Computed values

With r2SCAN meta-GGA, we obtain for Ba2Nb2O7 [C2/m, #12] an elastic shear modulus of 15.1 GPa, an elastic modulus of 41.2 GPa, a ν of 0.37, a theoretical density of 4.23 g/cc, a hydrostatic bulk modulus of 48.7 GPa and a universal anisotropy factor A_U of 5.1.

Calculations on ScCo2CP [Cmcm, #63] with r2SCAN meta-GGA yield an elastic shear modulus of 94.2 GPa, an elastic modulus of 245 GPa, a ν of 0.30, a theoretical density of 5.92 g/cc, a hydrostatic bulk modulus of 202 GPa and a universal anisotropy factor A_U of 0.35.

Calculations on LaCr2P2 [I4/mmm, #139] with r2SCAN meta-GGA yield an elastic shear modulus of 48.7 GPa, an elastic modulus of 122 GPa, a ν of 0.26, a theoretical density of 5.60 g/cc, a hydrostatic bulk modulus of 83.8 GPa and a universal anisotropy factor A_U of 0.34.

Calculations on BaMgF6 [C2/m, #12] with r2SCAN meta-GGA yield an elastic shear modulus of 20.0 GPa, an elastic modulus of 53.5 GPa, a ν of 0.34, a theoretical density of 3.92 g/cc, a hydrostatic bulk modulus of 54.0 GPa and a universal anisotropy factor A_U of 3.8.

With r2SCAN+U, we obtain for RbCr(C2O4)2·2H2O [C2/m] an elastic shear modulus of 11.2 GPa, an elastic modulus of 28.7 GPa, a ν of 0.28, a theoretical density of 2.37 g/cc, a hydrostatic bulk modulus of 18.4 GPa and a universal anisotropy factor A_U of 2.2.

Calculations on Tl2HgGeTe4 [I-42m, #121] with r2SCAN+rVV10 yield an elastic shear modulus of 12.9 GPa, an elastic modulus of 33.5 GPa, a ν of 0.30, a theoretical density of 7.84 g/cc, a hydrostatic bulk modulus of 27.3 GPa and a universal anisotropy factor A_U of 0.34.

With r2SCAN+rVV10, we obtain for AgScP2Se6 [P-31c] an elastic shear modulus of 15.6 GPa, an elastic modulus of 39.5 GPa, a ν of 0.27, a theoretical density of 4.71 g/cc, a hydrostatic bulk modulus of 24.0 GPa and a universal anisotropy factor A_U of 1.6.

Calculations on Ag6Mo2O7ClF3 [P3m1, #156] with r2SCAN meta-GGA yield an elastic shear modulus of 8.7 GPa, an elastic modulus of 25.1 GPa, a ν of 0.44, a theoretical density of 6.11 g/cc, a hydrostatic bulk modulus of 69.7 GPa and a universal anisotropy factor A_U of 1.6.

Calculations on FePdAl2 [P4/mmm, #123] with r2SCAN meta-GGA yield an elastic shear modulus of 94.6 GPa, an elastic modulus of 234 GPa, a ν of 0.24, a theoretical density of 6.91 g/cc, a hydrostatic bulk modulus of 148 GPa and a universal anisotropy factor A_U of 0.30.

With r2SCAN meta-GGA, we obtain for ZrIr2Cu [P4/mmm, #123] an elastic shear modulus of 103 GPa, an elastic modulus of 269 GPa, a ν of 0.31, a theoretical density of 14.9 g/cc, a hydrostatic bulk modulus of 235 GPa and a universal anisotropy factor A_U of 0.27.

Calculations on CoNi8 [I4/mmm, #139] with r2SCAN meta-GGA yield an elastic shear modulus of 111 GPa, an elastic modulus of 285 GPa, a ν of 0.29, a theoretical density of 9.27 g/cc, a hydrostatic bulk modulus of 223 GPa and a universal anisotropy factor A_U of 0.86.

Calculations on CoTe [P63/mmc] with r2SCAN meta-GGA yield an elastic shear modulus of 44.9 GPa, an elastic modulus of 114 GPa, a ν of 0.27, a theoretical density of 8.30 g/cc, a hydrostatic bulk modulus of 81.2 GPa and a universal anisotropy factor A_U of 0.01. In experiments on it, the density is 8.8 g/cm³ (hexagonal, 298 K).

With r2SCAN meta-GGA, we obtain for Lu5Y3O12 [I212121, #24] an elastic shear modulus of 71.4 GPa, an elastic modulus of 186 GPa, a ν of 0.30, a theoretical density of 7.76 g/cc, a hydrostatic bulk modulus of 158 GPa and a universal anisotropy factor A_U of 0.10.

Calculations on C12H17ClN2OS [P-1, #2] with r2SCAN+rVV10 yield an elastic shear modulus of 4.5 GPa, an elastic modulus of 12.0 GPa, a ν of 0.33, a theoretical density of 1.44 g/cc, a hydrostatic bulk modulus of 11.4 GPa and a universal anisotropy factor A_U of 6.4.

With r2SCAN meta-GGA, we obtain for NiPt2Cu [P4/mmm, #123] an elastic shear modulus of 79.9 GPa, an elastic modulus of 214 GPa, a ν of 0.34, a theoretical density of 16 g/cc, a hydrostatic bulk modulus of 223 GPa and a universal anisotropy factor A_U of 0.90.

Calculations on NpSe2Cl2 [C2/m] with r2SCAN+rVV10 yield an elastic shear modulus of 10.2 GPa, an elastic modulus of 26.2 GPa, a ν of 0.28, a theoretical density of 5.54 g/cc, a hydrostatic bulk modulus of 18.7 GPa and a universal anisotropy factor A_U of 0.85.

Calculations on La2SnTe [C2/c, #15] with r2SCAN+rVV10 yield an elastic shear modulus of 28.9 GPa, an elastic modulus of 73.1 GPa, a ν of 0.27, a theoretical density of 6.24 g/cc, a hydrostatic bulk modulus of 52.2 GPa and a universal anisotropy factor A_U of 2.0.

Calculations on La3RhAl3Ge2 [P-62m, #189] with r2SCAN meta-GGA yield an elastic shear modulus of 45.2 GPa, an elastic modulus of 114 GPa, a ν of 0.26, a theoretical density of 6.10 g/cc, a hydrostatic bulk modulus of 77.8 GPa and a universal anisotropy factor A_U of 1.1.

With r2SCAN meta-GGA, we obtain for ZnAl2S4 [P-42m, #111] an elastic shear modulus of 34.3 GPa, an elastic modulus of 86.3 GPa, a ν of 0.26, a theoretical density of 2.85 g/cc, a hydrostatic bulk modulus of 59.0 GPa and a universal anisotropy factor A_U of 1.1. Experimentally, ZnAl2S4 (β', P63mc) has a density of 2.63 g/cm³ (298 K).

With r2SCAN meta-GGA, we obtain for LaNi4Al [Cmmm] an elastic shear modulus of 58.1 GPa, an elastic modulus of 152 GPa, a ν of 0.31, a theoretical density of 7.57 g/cc, a hydrostatic bulk modulus of 134 GPa and a universal anisotropy factor A_U of 0.42. When LaNi4Al (alloy, P6/mmm) is measured, the shear modulus is 54.1 GPa (ultrasound), the Poisson's ratio is 0.31 (ultrasound) and the bulk modulus is 126.6 GPa (ultrasound).

Calculations on Ti2Au [I4/mmm] with r2SCAN meta-GGA yield an elastic shear modulus of 59.3 GPa, an elastic modulus of 157 GPa, a ν of 0.32, a theoretical density of 9.54 g/cc, a hydrostatic bulk modulus of 147 GPa and a universal anisotropy factor A_U of 2.2.

Calculations on MgMn2B6 [Immm, #71] with r2SCAN meta-GGA yield an elastic shear modulus of 119 GPa, an elastic modulus of 293 GPa, a ν of 0.23, a theoretical density of 4.15 g/cc, a hydrostatic bulk modulus of 176 GPa and a universal anisotropy factor A_U of 1.5.

Calculations on InNb3S6 [P63/mcm, #193] with r2SCAN meta-GGA yield an elastic shear modulus of 36.0 GPa, an elastic modulus of 85.1 GPa, a ν of 0.18, a theoretical density of 4.87 g/cc, a hydrostatic bulk modulus of 27.2 GPa and a universal anisotropy factor A_U of 3.9.

With r2SCAN meta-GGA, we obtain for Ta5Mn4Co [P4/mmm] an elastic shear modulus of 120 GPa, an elastic modulus of 310 GPa, a ν of 0.29, a theoretical density of 13.8 g/cc, a hydrostatic bulk modulus of 246 GPa and a universal anisotropy factor A_U of 0.24.